Calculated properties

crystal	symmetry	system	theory	remark	calculated band gap [eV]	expt.
Mg3ZnO4	P4/mmm	(110) surface, 4.2 Å film	HSEsol	-	3.86	-
HfSSe	P3m1	2D form, 1 ML	DFT (PBEsol)	-	0.65	-
wurtzite cadmium telluride	-	-	DFT (PBE)	-	0.61	CdTe (P63mc): band gap = 1.47 eV (film, UV-Vis absorption)
SnSiO4	P321	-	DFT-LDA	-	2.26	-
Ru3Ga4	C2/m	(001) surface, 14.3 Å film	DFT (PBEsol)	-	0.00	-
Pd12ZrGe2Si3	P-6	-	r²SCAN+rVV10	-	0.00	-
Sc2AlGaO6	R3	-	PBE0	-	7.35	-
CrMoO6	Pmc21	-	DFT (PBEsol)	-	1.80	-
GaS	R-3m	sheet, 2 layers	HSE06@PBE	-	2.84	GaS (3-layer polytype, R-3m): band gap = 2.55 eV (film, room-temperature photoluminescence)
BeCdHgSe3	P3m1	-	HSE06 hybrid DFT	-	1.16	-
CdCoC2O6	R-3	-	LDA+U	-	2.32	-
SnCd2F6	I4/mmm	(100) surface plane, 5.9-Å-thick slab	HSE06@PBE	-	2.87	-
chalcopyrite copper gallium diselenide	-	-	r²SCAN0	-	2.27	band gap = 1.68 eV (chalcopyrite, 300 K)
3R-tungsten disulfide	-	2D form, 1 ML	HSE06@PBE	doubtful: the step to a band edge, which was taken from another method's bands, may not hold here	2.61	WS2 (R3m): optical gap = 2.12 eV (nanostructure, 1 layer, 12 K, reflection contrast)
boron nitride	P-6m2	2D form, 4-layer stack	rVV10	-	4.30	BN (P-6m2): optical gap = 6.15 eV (nanostructure, 1 layer, 4 K, deep-UV reflectance contrast)
C49 hafnium disilicide	Cmcm	(110) surface plane, 7.1-Å-thick slab	r2SCAN meta-GGA	-	0.00	bulk HfSi2 (Cmcm): band gap = 0 eV (metallic, no gap)